{"formula": "ThAg2Br6", "sg": "P-31m, #162", "xc": "r2SCAN+D3(BJ)", "remark": "without LO-TO splitting", "top zone-centre optical mode [1/cm]": 181}
{"formula": "In2CO", "sg": "R-3m, #166", "xc": "MACE-MPA-0 (machine-learned potential)", "remark": "without LO-TO splitting", "top zone-centre optical mode [1/cm]": 499}
{"formula": "Au3Nb4", "sg": "P6/mmm, #191", "case": "keeping the Nb4Cu3 lattice", "xc": "DFT-PBEsol", "remark": "without LO-TO splitting", "top zone-centre optical mode [1/cm]": 380}
{"formula": "AlPbP", "sg": "P3m1", "xc": "DFT-PBEsol", "remark": "without LO-TO splitting", "top zone-centre optical mode [1/cm]": 455}
{"formula": "KNbO3", "sg": "P4mm", "case": "-4.5% uniaxial strain along [001], other dimensions held", "xc": "DFT (LDA)", "remark": "without LO-TO splitting", "top zone-centre optical mode [1/cm]": 648, "measured": "unstrained KNbO3 (orthorhombic perovskite, Amm2): highest zone-centre phonon = 600 cm⁻¹ (ceramic, 300 K, Raman)"}
{"formula": "SbInS3", "sg": "R3c, #161", "xc": "DFT (r2SCAN)", "remark": "without LO-TO splitting", "top zone-centre optical mode [1/cm]": 330}
{"formula": "L21 AlCo2Ti", "xc": "EAM (force field)", "remark": "without LO-TO splitting", "top zone-centre optical mode [1/cm]": 269}
{"formula": "AlGa4N4As", "sg": "I-4m2, #119", "xc": "SevenNet-0 (machine-learned potential)", "remark": "doubtful: it relaxed to a cell whose proportions differ from the given one's by over 8%; without LO-TO splitting", "top zone-centre optical mode [1/cm]": 627}
{"formula": "NiSe2", "sg": "P-3m1", "xc": "rVV10", "remark": "without LO-TO splitting", "top zone-centre optical mode [1/cm]": 246}
{"formula": "In2YBa", "sg": "P4/mmm, #123", "xc": "hybrid DFT (HSE06)", "remark": "without LO-TO splitting", "top zone-centre optical mode [1/cm]": 124}
{"formula": "AlZnTa2", "sg": "Amm2, #38", "xc": "hybrid DFT (HSE06)", "remark": "without LO-TO splitting", "top zone-centre optical mode [1/cm]": 376}
{"formula": "Pb4SSe3", "sg": "R-3m, #166", "xc": "PET-MAD-S 1.6 (machine-learned potential)", "remark": "without LO-TO splitting", "top zone-centre optical mode [1/cm]": 213}